Calculated properties

[PW91] K2 Ni1 O2 in I4/mmm, biaxial ε∥ = -3.6%, (001) plane: net magnetic moment μ = 0.40 μ_B/atom
[DFT (PBEsol)] Co2 In9 K1 in P6/mmm, biaxial ε∥ = -1.5%, (10-10) plane: volume = 22.4 Å3/atom [measured: unstrained Co2 In9 K1 (P6/mmm): volume 23.63 Å³/atom (293 K, diffraction)]
[DFT (LDA)] Be1 Mg1 O2 in P3m1, under uniaxial strain of +1.5% in the [1-100] direction: E_strain = 0.959 meV atom⁻¹, uniaxial stress (tension positive) = 2.165 GPa
[DFT (PBE)] Ge1 Hg4 S6 in Cc, biaxial ε∥ = +0.75%, (001) plane: maximum first-shell Ge–neighbour separation r_max = 2.254 Å, out-of-plane strain normal to (001) = -0.554 %
[vdW-DF-cx] BiSbTe3, sheet (remark: doubtful): ionization energy = 5.13 eV
[PET-OMat-S (machine-learned potential)] Al8 Ru4 Y1 in I4/mmm: lowest zone-center optical phonon frequency (negative if imaginary) = 72.85 cm^-1
[DFT (r2SCAN)] B6N5As in Cm: bulk modulus = 293 GPa
[DFT (PBE)] Al1 O4 Rb1 Si1 in P63: volume = 15.7 Å3/atom
[PET-OMat-S (machine-learned potential)] Nb2VRe in P2/m: formation energy from the elements = -0.12 eV/atom
[DFT (PBEsol)] O6 V2 Zn1 in C2 (remark: doubtful): volume = 13.3 Å3/atom
[PET-OMat-S (machine-learned potential)] O4 Ti1 W1 in P21/c, under uniaxial strain of +2% in the [100] direction: volume = 11.6 Å3/atom
[DFT (LDA)] HfWB2 in Amm2: volume = 11.0 Å3/atom